With r²SCAN, we obtain for Zn₂SnS₄ [#121] a density of 3.98 g cm⁻³, a decomposition energy ΔEd (compound minus competing phases) of 42 meV per atom and a cohesive energy (E_coh) of 3.30 eV/atom.
With r²SCAN+rVV10, we obtain for Ca₂PI [#166] an E_form of -1.65 eV/atom.
Calculations on CuGa₂Te₃I [#8] with r²SCAN+rVV10 yield an average volume per atom of 30.3 Å^3/atom.
Calculations on vacancy-ordered double perovskite Cs₂TiCl₆ with r²SCAN+rVV10 yield an average volume per atom of 29.0 Å^3/atom. In experiments on Cs2TiCl6 (Fm-3m), the volume is 29.64 Å³/atom (diffraction).
Calculations on AgIn₂Te₃I [#8] with r²SCAN+rVV10 yield a magnetic moment of 0.00 μ_B/atom.
Calculations on Ba₂PBr [#166] with HSE06 yield a calculated bandgap energy of 1.88 eV.
With r²SCAN, we obtain for Zn₂GeS₄ [#121] a magnetic moment of 0.00 μ_B/atom.
Calculations on Ag₂ZnI₄ [#121] with r²SCAN yield a calculated smallest direct gap of 2.58 eV.